formula; space group; theory; result; measured
full-Heusler Cu2MnIn; -; AM05; unit cell dimension a 6.090 angstrom; a = 6.206 Å (L21, 298 K)
YCl3; C2/m; BEEF-vdW; "unit cell dimension a 6.972 angstrom; unit cell dimension b 12.056 angstrom; lattice parameter c 6.657 angstrom; lattice angle β 110.60 °"; a = 6.92, b = 11.94, c = 6.44 Å (diffraction, on the paper's own axes)